Simulation summary

AlBN2 [R3m], at 6 GPa; LAK; volume per atom 8.1 Å³ per atom
Li2GeSe3 [Imm2], +2% biaxial strain in the (001) plane; PBEsol; volume per atom 23.5 Å³ per atom
LaAu2ZnGa [F222]; optB88-vdW (remark: doubtful: it relaxed to a cell whose proportions differ from the given one's by over 8%); N(E) within ~0.4 eV of EF 0.607 states/eV per atom
BeZn3Te4 [P-43m], -1.5% biaxial strain in the (001) plane; HSE06; computed lowest direct band-gap energy E_dir 2.703 eV
Cu2GeS2Se [Imm2], -0.5% biaxial strain in the (001) plane; MACE-MPA-0 (machine-learned potential); lowest zone-center optical phonon frequency (negative if imaginary) 66.03 1/cm
TiTaSi [P4/nmm]; r2SCAN; volume per atom 16.5 Å³ per atom
YScCS [P63mc]; HSE06; lowest zone-center optical phonon frequency (negative if imaginary) 81.36 1/cm
TiPt [Cmcm]; PET-OMat-S (machine-learned potential); volume per atom 16.0 Å³ per atom [experiment: TiPt (Pm-3m): volume = 16.26 Å³/atom (diffraction)]
CuGaAl [P4/nmm]; optB86b-vdW; volume per atom 16.0 Å³ per atom
In4AlP5 [I-4m2]; r2SCAN; hole conductivity effective mass (directional harmonic mean) 0.222 m_0; G_VRH 37.45 GPa; E_VRH 95.80 GPa; elastic stiffness constant C11 130.8 GPa; elastic stiffness constant C12 30.66 GPa
MgLaCuP2 [P3m1]; LDA; elastic stiffness constant C13 58.82 GPa; elastic stiffness constant C33 143.2 GPa; elastic stiffness constant C44 42.03 GPa; Hill-averaged Poisson ratio 0.276; vL (polycrystal) 5.551 km s⁻¹; vt (polycrystal) 3.088 km s⁻¹
dihafnium sulfide (Hf2S) [P63/mmc], +2.4% biaxial strain in the (10-10) plane, other dimensions held; PBEsol; computed VBM–CBM gap 0.00 eV
Li4CuBr5 [R3m]; vdW-DF-cx; volume per atom 25.1 Å³ per atom
Ru8Ga [I4/mmm], on the lattice of Cu8Ga; SevenNet-l3i5 (machine-learned potential) (remark: without LO-TO splitting); highest Γ-point phonon frequency 309 1/cm
2H-gallium monophosphide; r2SCAN; cell parameter a 3.840 Å; c-axis length 6.335 Å; ρ 4.134 g/cc; mean NN distance 2.357 Å; shortest P–neighbor distance in the first coordination shell 2.357 Å; maximum first-shell bond length around phosphorus 2.368 Å [experiment: GaP (P63mc): a = 3.842, c = 6.335 Å (nanostructure, synchrotron X-ray diffraction); GaP (zincblende, F-43m): density = 4.13 g/cm³ (300 K)]
GaAlBP3 [Imm2]; PBEsol+D3(BJ)-ATM (remark: doubtful); static relative permittivity 11.8
Y2ScAlS6 [R3]; DD-r2SCANH; computed lowest direct band-gap energy E_dir 3.564 eV
Sc2InS [R3m]; mBEEF; N(E) within ~0.2 eV of EF 0.537 states/eV per atom
ordered Ba2Mg0.5Zn0.5 [P4/mmm]; SevenNet-0 (machine-learned potential) (remark: without LO-TO splitting); highest Γ-point phonon frequency 148 1/cm
ordered LaPtSb0.25As0.75 [Imm2]; PBEsol; lowest zone-center optical phonon frequency (negative if imaginary) -45.32 1/cm
Zr2PbGeS6Se2 [Cm]; r2SCAN+D3(BJ); cell parameter a 14.24 Å; b 3.684 Å; c-axis length 10.82 Å; ρ 4.755 g/cc; mean NN distance 2.387 Å; conventional unit-cell parameter β 90.42 deg
K3TeO3F3 [R3]; PBEsol (remark: without LO-TO splitting); highest Γ-point phonon frequency 757 1/cm
BaWS4 [I41/a]; PET-MAD-S 1.6 (machine-learned potential); bulk modulus B0 33 GPa
CaMg2Te3 [Immm]; r2SCAN; lowest zone-center optical phonon frequency (negative if imaginary) 58.43 1/cm